Relaxed structures from a DFT study of Sc on Ti's site in Pb2ZrTiO6 (R3m)

They can include metastable forms and reference structures, such as a clean host or a free molecule. Learned potentials proposed many of the starting structures, and made any amorphous part.

A periodic cell (36 O, 12 Pb, 1 Sc, 5 Ti and 6 Zr atoms, charge -1), relaxed in DD-RSH-CAM with forces of up to 0.19 eV/Å left:
60
Lattice="5.7339 -6.621 -4.7477 -2.867 8.2762 -4.7477 5.7339 6.621 4.7477" pbc="T T T"
O 4.219 2.488 -7.711
Pb 2.933 4.956 -7.104
Sc 2.879 1.658 -6.278
O 7.162 5.804 -5.351
O 5.775 -1.684 -5.319
O 4.438 0.771 -5.296
O 2.848 3.464 -5.297
O 1.402 5.848 -5.299
O 4.299 5.847 -5.322
Pb 0.06 3.349 -4.714
Pb 5.749 3.269 -4.716
Pb -2.856 8.276 -4.744
Pb 2.877 8.261 -4.72
Zr 8.608 4.929 -3.888
Zr 5.706 -0.018 -3.849
Zr 2.897 4.969 -3.848
O 8.603 6.68 -2.959
O 4.19 -0.88 -2.869
O 7.27 -0.874 -2.886
O 5.785 1.743 -2.896
O 1.36 4.098 -2.885
O 4.391 4.066 -2.876
O 7.081 4.083 -2.887
O 2.868 6.754 -2.887
O 1.499 9.039 -2.887
O 7.179 9.024 -2.943
O 4.209 9.059 -2.899
Pb 8.54 1.629 -2.404
Pb 2.832 1.689 -2.371
Pb 0.021 6.62 -2.356
Pb 5.783 6.698 -2.375
Ti 2.884 -1.651 -1.484
Ti 8.612 -1.646 -1.499
Ti -0.022 3.311 -1.487
Ti 5.727 3.336 -1.496
Ti 2.873 8.263 -1.498
O 2.829 0.007 -0.61
O 8.581 0.018 -0.616
O 1.437 2.485 -0.624
O 4.303 2.462 -0.616
O 7.161 2.491 -0.606
O 10.042 2.49 -0.589
O 5.713 4.918 -0.562
O 1.482 7.427 -0.573
O 4.273 7.439 -0.583
O 2.849 9.925 -0.605
O 4.302 12.393 -0.604
O 7.065 7.35 -0.542
Pb 2.838 5.004 0.023
Pb 8.549 5.01 0.037
Zr 2.894 1.672 0.861
Zr 8.586 1.687 0.862
Zr 5.715 6.641 0.889
O 2.833 3.413 1.864
O 8.574 3.422 1.863
O 4.182 5.736 1.864
O 7.211 5.722 1.868
O 5.742 8.382 1.867
O 4.405 10.717 1.864
Pb 5.775 3.349 2.365

A periodic cell (36 O, 12 Pb, 1 Sc, 5 Ti and 6 Zr atoms, charge +2, net moment 1 μB), relaxed in DD-RSH-CAM with forces of up to 0.16 eV/Å left:
60
Lattice="5.7339 -6.621 -4.7477 -2.867 8.2762 -4.7477 5.7339 6.621 4.7477" pbc="T T T"
O 4.267 2.398 -7.654
Sc 2.989 1.389 -6.358
O 1.857 3.23 -6.43
O 5.839 -1.739 -5.271
O 4.315 5.679 -5.3
O 7.133 5.72 -5.313
O 1.455 5.776 -5.266
O 4.425 0.673 -5.242
Pb 5.815 3.468 -4.75
Pb 2.972 -1.581 -4.669
Zr 5.801 0.125 -3.818
Zr 8.616 4.9 -3.842
Zr 2.871 5.172 -3.808
O 1.438 3.983 -2.963
O 8.553 6.674 -3.007
O 4.293 4.007 -2.948
O 7.005 4.16 -2.857
O 1.53 9.051 -2.864
O 4.31 -0.96 -2.83
O 7.225 -0.927 -2.796
O 5.761 1.789 -2.81
O 2.88 6.747 -2.759
O 4.212 9.104 -2.846
O 7.191 9.139 -2.705
Pb 5.898 -2.887 -2.584
Pb 8.866 1.479 -2.462
Pb 2.873 1.87 -2.414
Pb 0.143 6.648 -2.329
Pb 5.755 6.562 -2.332
Ti 2.94 -1.692 -1.463
Ti 5.719 3.317 -1.52
Ti 8.665 -1.644 -1.432
Ti -0.006 3.294 -1.421
Ti 2.924 8.312 -1.448
O 1.449 2.421 -0.594
O 4.292 2.435 -0.598
O 5.587 4.946 -0.582
O 4.308 12.397 -0.551
O 2.826 -0.079 -0.536
O 8.621 -0.017 -0.505
O 7.065 2.512 -0.501
O 10.056 2.483 -0.506
O 7.123 7.307 -0.521
O 1.492 7.454 -0.514
O 4.289 7.501 -0.513
O 2.86 9.933 -0.528
Pb 0.36 -0.104 -0.199
Pb 5.666 0.185 -0.02
Pb 2.927 5.002 0.026
Pb 5.65 9.942 0.112
Zr 8.447 1.768 0.761
Zr 2.885 1.686 0.924
Zr 5.807 6.588 0.887
O 2.857 3.434 1.873
O 8.562 3.402 1.887
O 7.241 5.697 1.932
O 4.171 5.8 1.933
O 5.632 8.324 1.92
O 4.403 10.703 1.939
Pb 5.835 3.335 2.357

A periodic cell (36 O, 12 Pb, 1 Sc, 5 Ti and 6 Zr atoms, charge +3), relaxed in DD-RSH-CAM with forces of up to 0.12 eV/Å left:
60
Lattice="5.7339 -6.621 -4.7477 -2.867 8.2762 -4.7477 5.7339 6.621 4.7477" pbc="T T T"
O 3.652 0.077 -7.729
O 3.804 3.251 -7.648
Pb 2.824 5.052 -6.957
Sc 2.85 1.716 -6.301
O 5.429 -1.615 -5.454
O 4.576 0.994 -5.363
O 1.637 6.124 -5.444
O 4.372 5.619 -5.334
O 2.558 3.512 -5.248
O 7.253 6.01 -5.212
Pb 0.058 3.411 -4.869
Pb 5.823 3.278 -4.741
Zr 8.709 4.902 -3.918
Zr 5.653 -0.021 -3.848
Zr 2.934 5.067 -3.815
O 1.055 4.822 -2.959
O 7.104 8.601 -3.04
O 3.622 -3.402 -2.903
O 6.811 -1.489 -2.925
O 4.01 -0.651 -2.943
O 0.282 1.795 -2.898
O 3.09 6.856 -2.887
O 0.828 8.504 -2.873
O 5.904 1.705 -2.829
O 4.263 4.012 -2.771
O 7.103 4.287 -2.829
O 4.114 9.278 -2.815
Pb 8.587 1.679 -2.478
Pb 2.898 1.716 -2.448
Pb 5.807 6.491 -2.444
Pb 0.018 6.615 -2.234
Ti 8.707 -1.714 -1.477
Ti 2.847 -1.519 -1.523
Ti -0.085 3.253 -1.538
Ti 5.731 3.287 -1.405
Ti 2.983 8.187 -1.437
O 1.509 2.721 -0.673
O 4.498 12.202 -0.68
O 8.374 -0.052 -0.625
O 2.617 0.031 -0.639
O 10.148 2.269 -0.648
O 1.56 7.175 -0.574
O 2.656 9.884 -0.582
O 4.37 2.342 -0.488
O 7.225 2.602 -0.491
O 5.58 4.88 -0.481
O 7.204 7.177 -0.548
O 4.333 7.543 -0.487
Pb 5.752 -0.002 -0.08
Pb 8.574 4.968 -0.117
Pb 2.907 4.952 -0.044
Zr 8.62 1.55 0.858
Zr 2.743 1.745 0.854
Zr 5.786 6.625 0.888
O 4.28 10.428 1.825
O 3.185 3.354 1.942
O 7.155 5.472 1.868
O 4.062 5.894 1.913
Pb 5.795 3.273 2.232
Pb 5.653 6.592 4.579

A periodic cell (36 O, 12 Pb, 6 Ti and 6 Zr atoms), relaxed in HSE06 with forces of up to 0.17 eV/Å left:
60
Lattice="5.7339 -6.621 -4.7477 -2.867 8.2762 -4.7477 5.7339 6.621 4.7477" pbc="T T T"
O 4.181 2.49 -7.635
Ti 2.865 1.626 -6.23
O 5.754 -1.653 -5.324
O 4.308 0.846 -5.329
O 2.849 3.312 -5.32
O 1.386 5.818 -5.283
O 4.279 5.8 -5.33
O 7.116 5.806 -5.289
Pb 0.064 3.294 -4.755
Pb 2.935 8.228 -4.762
Pb 5.802 3.33 -4.749
Pb -2.838 8.272 -4.744
Zr 5.679 -0.005 -3.855
Zr 2.894 4.936 -3.862
Zr 8.642 4.973 -3.875
O 4.179 -0.858 -2.856
O 7.21 -0.877 -2.893
O 5.796 1.765 -2.864
O 1.345 4.119 -2.879
O 4.431 4.117 -2.861
O 7.119 4.109 -2.897
O 2.899 6.723 -2.887
O 8.618 6.728 -2.875
O 1.477 9.009 -2.855
O 7.221 9.04 -2.866
O 4.173 9.119 -2.888
Pb 2.657 1.517 -2.469
Pb 5.912 -3.377 -2.437
Pb 8.473 1.705 -2.418
Pb 0.072 6.616 -2.41
Pb 5.77 6.553 -2.429
Ti 2.912 -1.683 -1.489
Ti 8.636 -1.649 -1.485
Ti -0.034 3.307 -1.486
Ti 5.677 3.283 -1.484
Ti 2.868 8.27 -1.49
O 2.789 0.005 -0.579
O 8.517 -0.002 -0.566
O 1.422 2.505 -0.575
O 7.176 2.518 -0.584
O 10.049 2.474 -0.559
O 5.773 4.985 -0.577
O 1.454 7.435 -0.574
O 7.189 7.449 -0.563
O 4.31 7.482 -0.576
O 2.838 9.935 -0.583
O 4.284 12.414 -0.598
O 4.341 2.504 -0.521
Pb 2.745 4.933 -0.006
Pb 8.492 4.962 -0.02
Zr 2.899 1.628 0.862
Zr 8.617 1.647 0.882
Zr 5.648 6.593 0.869
O 7.224 5.804 1.846
O 2.78 3.395 1.873
O 8.508 3.426 1.868
O 4.177 5.733 1.895
O 5.815 8.365 1.86
O 4.391 10.68 1.871
Pb 5.839 3.255 2.316

A periodic cell (36 O, 12 Pb, 6 Ti and 6 Zr atoms), relaxed in DD-RSH-CAM with forces of up to 0.19 eV/Å left:
60
Lattice="5.7339 -6.621 -4.7477 -2.867 8.2762 -4.7477 5.7339 6.621 4.7477" pbc="T T T"
O 4.228 2.401 -7.624
Ti 2.859 1.728 -6.243
O 1.43 5.798 -5.353
O 5.703 -1.667 -5.337
O 4.28 0.829 -5.344
O 2.846 3.282 -5.304
O 4.306 5.787 -5.339
O 7.15 5.804 -5.33
Pb 2.907 -1.633 -4.741
Pb 0.01 3.314 -4.742
Pb 5.707 3.384 -4.733
Pb -2.842 8.257 -4.735
Zr 5.737 0.057 -3.88
Zr 2.846 5.032 -3.884
Zr 8.603 4.952 -3.871
O 4.235 -0.922 -2.898
O 7.188 -0.921 -2.891
O 5.681 1.776 -2.886
O 1.357 4.054 -2.897
O 4.309 4.07 -2.909
O 7.04 4.111 -2.886
O 2.849 6.748 -2.89
O 8.597 6.705 -2.918
O 7.24 9.023 -2.879
O 1.495 9.06 -2.9
O 4.203 9.085 -2.903
Pb 5.751 -3.092 -2.441
Pb 8.771 1.622 -2.424
Pb 2.921 1.858 -2.43
Pb 5.791 6.648 -2.398
Pb -0.051 6.733 -2.404
Ti 8.637 -1.658 -1.494
Ti 2.861 -1.602 -1.488
Ti 5.781 3.313 -1.489
Ti 0.012 3.358 -1.498
Ti 2.876 8.271 -1.498
O 2.85 -0.029 -0.556
O 8.604 0 -0.608
O 1.423 2.505 -0.591
O 4.29 2.487 -0.592
O 7.121 2.492 -0.575
O 10.032 2.485 -0.596
O 5.714 4.969 -0.591
O 7.153 7.446 -0.595
O 1.432 7.457 -0.586
O 4.272 7.453 -0.598
O 2.873 9.934 -0.607
O 4.305 12.413 -0.59
Pb 5.731 0.073 0.013
Pb 2.889 5.002 0.008
Zr 2.86 1.697 0.873
Zr 8.632 1.66 0.87
Zr 5.771 6.619 0.875
O 8.569 3.391 1.838
O 4.178 5.796 1.85
O 5.662 8.368 1.846
O 2.863 3.432 1.857
O 7.254 5.733 1.874
O 4.375 10.702 1.864
Pb 5.843 3.27 2.333

A periodic cell (36 O, 12 Pb, 1 Sc, 5 Ti and 6 Zr atoms, charge +2, net moment 1 μB), relaxed in HSE06 with forces of up to 0.20 eV/Å left:
60
Lattice="5.7339 -6.621 -4.7477 -2.867 8.2762 -4.7477 5.7339 6.621 4.7477" pbc="T T T"
O 4.258 2.408 -7.649
O 1.851 3.276 -6.383
Sc 2.979 1.416 -6.348
O 5.848 -1.734 -5.257
O 4.31 5.648 -5.308
O 7.133 5.714 -5.311
O 1.454 5.787 -5.252
O 4.417 0.684 -5.238
Pb 5.825 3.459 -4.781
Pb 2.982 -1.584 -4.695
Zr 5.807 0.115 -3.829
Zr 8.616 4.917 -3.845
Zr 2.872 5.148 -3.81
O 1.429 3.964 -2.965
O 4.292 3.975 -2.954
O 8.513 6.696 -3.011
O 7 4.175 -2.854
O 1.526 9.031 -2.864
O 4.312 -0.962 -2.83
O 7.225 -0.924 -2.778
O 5.78 1.775 -2.804
O 2.892 6.726 -2.754
O 4.224 9.099 -2.832
O 7.188 9.178 -2.672
Pb 5.904 -2.907 -2.607
Pb 8.867 1.497 -2.482
Pb 2.878 1.837 -2.437
Pb 5.774 6.562 -2.368
Pb 0.143 6.681 -2.35
Ti 2.938 -1.694 -1.46
Ti 5.719 3.309 -1.522
Ti 8.664 -1.65 -1.431
Ti 0.007 3.3 -1.424
Ti 2.933 8.309 -1.444
O 1.453 2.42 -0.594
O 4.295 2.423 -0.595
O 5.571 4.95 -0.578
O 2.833 -0.066 -0.533
O 8.627 -0.031 -0.476
O 7.073 2.516 -0.5
O 10.068 2.478 -0.489
O 7.117 7.323 -0.516
O 1.491 7.452 -0.512
O 4.28 7.497 -0.491
O 2.856 9.934 -0.517
O 4.301 12.405 -0.539
Pb 0.337 -0.082 -0.218
Pb 5.672 0.169 -0.039
Pb 2.935 4.999 0.003
Pb 5.642 9.932 0.099
Zr 8.457 1.762 0.763
Zr 2.887 1.686 0.912
Zr 5.802 6.587 0.881
O 2.868 3.431 1.867
O 8.56 3.401 1.896
O 7.24 5.7 1.936
O 4.169 5.8 1.94
O 5.614 8.321 1.924
O 4.394 10.716 1.954
Pb 5.841 3.334 2.337

A periodic cell (36 O, 12 Pb, 1 Sc, 5 Ti and 6 Zr atoms, net moment 1 μB), relaxed in HSE06:
60
Lattice="5.7339 -6.621 -4.7477 -2.867 8.2762 -4.7477 5.7339 6.621 4.7477" pbc="T T T"
O 4.041 2.692 -7.736
Sc 2.896 1.659 -6.309
O 4.562 0.815 -5.431
O 5.707 -1.695 -5.266
O 4.336 5.741 -5.322
O 7.172 5.848 -5.343
O 1.426 5.966 -5.284
O 2.657 3.43 -5.245
Pb 5.868 3.305 -4.781
Pb 0.133 3.408 -4.794
Zr 8.661 4.925 -3.875
Zr 2.978 4.997 -3.88
Zr 5.72 -0.036 -3.844
O 8.64 6.705 -2.989
O 7.226 -0.927 -2.855
O 4.122 -0.745 -2.873
O 5.911 1.75 -2.926
O 0.194 1.827 -2.897
O 7.023 4.208 -2.882
O 1.222 4.447 -2.873
O 2.978 6.764 -2.893
O 1.287 8.8 -2.852
O 7.034 8.915 -2.87
O 4.054 9.211 -2.889
O 4.312 3.985 -2.813
Pb 5.923 6.656 -2.469
Pb 5.802 -3.354 -2.442
Pb 2.836 1.626 -2.416
Pb 8.458 1.635 -2.449
Pb 0.271 6.568 -2.284
Ti 2.877 -1.662 -1.483
Ti 8.61 -1.631 -1.498
Ti -0.063 3.28 -1.467
Ti 5.698 3.346 -1.481
Ti 2.966 8.282 -1.5
O 1.512 2.605 -0.655
O 2.694 0.023 -0.61
O 8.493 -0.004 -0.572
O 4.377 2.349 -0.561
O 7.219 2.558 -0.614
O 1.581 7.262 -0.577
O 4.367 7.562 -0.573
O 4.332 12.313 -0.586
O 10.127 2.39 -0.504
O 5.632 4.89 -0.503
O 7.188 7.218 -0.531
O 2.684 9.88 -0.547
Pb 5.695 -0.012 -0.028
Pb 2.848 4.949 -0.024
Pb 8.53 5.025 -0.023
Zr 2.842 1.652 0.845
Zr 8.544 1.693 0.876
Zr 5.718 6.674 0.875
O 2.908 3.393 1.854
O 8.667 3.415 1.895
O 7.139 5.64 1.876
O 4.183 5.804 1.888
O 4.304 10.608 1.948
Pb 5.742 3.465 2.291
Pb 5.693 6.608 4.689

A periodic cell (36 O, 12 Pb, 1 Sc, 5 Ti and 6 Zr atoms, net moment 1 μB), relaxed in DD-RSH-CAM with forces of up to 0.13 eV/Å left:
60
Lattice="5.7339 -6.621 -4.7477 -2.867 8.2762 -4.7477 5.7339 6.621 4.7477" pbc="T T T"
O 4.111 2.608 -7.728
Pb 2.954 4.904 -7.155
Sc 2.874 1.657 -6.311
O 4.537 0.742 -5.441
O 7.162 5.814 -5.356
O 5.742 -1.711 -5.268
O 4.324 5.795 -5.332
O 1.414 5.906 -5.319
O 2.758 3.435 -5.246
Pb 5.816 3.288 -4.751
Pb 0.066 3.415 -4.754
Pb 2.822 8.272 -4.738
Zr 8.626 4.939 -3.877
Zr 2.981 5.008 -3.901
Zr 5.724 -0.048 -3.822
O 8.56 6.704 -2.984
O 7.254 -0.889 -2.865
O 4.142 -0.806 -2.884
O 5.818 1.742 -2.928
O 0.129 1.841 -2.9
O 4.368 4.054 -2.85
O 7.061 4.113 -2.896
O 1.243 4.434 -2.866
O 2.931 6.77 -2.904
O 1.405 8.931 -2.872
O 7.121 9.016 -2.904
O 4.131 9.141 -2.877
Pb 2.831 1.611 -2.376
Pb 8.466 1.653 -2.415
Pb 5.835 6.646 -2.383
Pb 0.234 6.466 -2.244
Ti 2.884 -1.659 -1.494
Ti 8.63 -1.628 -1.503
Ti -0.064 3.267 -1.46
Ti 5.697 3.338 -1.491
Ti 2.929 8.286 -1.51
O 1.47 2.542 -0.659
O 2.792 0.019 -0.619
O 8.554 0.006 -0.591
O 4.334 2.424 -0.593
O 10.067 2.446 -0.551
O 7.174 2.517 -0.621
O 1.537 7.303 -0.601
O 4.321 7.507 -0.579
O 2.766 9.896 -0.577
O 4.32 12.351 -0.596
O 5.686 4.916 -0.548
O 7.125 7.297 -0.531
Pb 11.43 -0.008 -0.014
Pb 2.876 4.966 0.014
Pb 8.517 4.995 0.01
Zr 2.869 1.653 0.869
Zr 8.552 1.677 0.873
Zr 5.724 6.682 0.889
O 2.854 3.407 1.853
O 8.59 3.429 1.857
O 7.174 5.706 1.877
O 4.189 5.765 1.872
O 4.353 10.682 1.911
Pb 5.77 3.405 2.333
